Within r2SCAN, tetragonal Cs₂AuSn (P4̄m2, #115) is found to have a volume of 45.2 Å³ per atom. Within r2SCAN, tetragonal KNa₂CuO₂ (I4mm, #107) is found to have a volume of 16.8 Å³ per atom. Within r²SCAN+U, RbV2O5 (P1) is found to have a volume of 17.3 Å³ per atom. tetragonal AgVF₆ (P4₂/mcm, #132) was studied in r²SCAN+U, where its volume equals 13.1 Å³ per atom. Within PBE, orthorhombic LaGd₂FeC (Pnma, #62) is found to have a volume of 22.3 Å³ per atom. Within PBE, orthorhombic ordered Hg₀.₅Zn₀.₅Te (Pmc2₁, #26) is found to have a volume of 33.0 Å³ per atom. Within HSEsol, hexagonal LuCuS₂ (P6₃mc, #186) is found to have a volume of 19.2 Å³ per atom. In experiments on LuCuS2 (Pnma), the volume is 20.06 Å³/atom (diffraction). Within r2SCAN, hexagonal KZr₃Sb₅ (P6/mmm, #191) is found to have a volume of 32.0 Å³ per atom. Within r²SCAN+rVV10, tetragonal Na₂ZnSiSe₄ (I4̄, #82) is found to have a volume of 25.0 Å³ per atom. monoclinic Cu₂GaAlSe₄ (Pc, #7) was studied in r2SCAN, where its volume equals 21.7 Å³ per atom. monoclinic lithium ditungstate (C2/m, #12) was studied in PBE, where its volume equals 23.6 Å³ per atom. Experimentally, Li2W2O7 (P-1) has a volume of 12.26 Å³/atom (diffraction). Within r2SCAN, triclinic KAlSi₂S₆ (P1, #1) is found to have a volume of 23.2 Å³ per atom.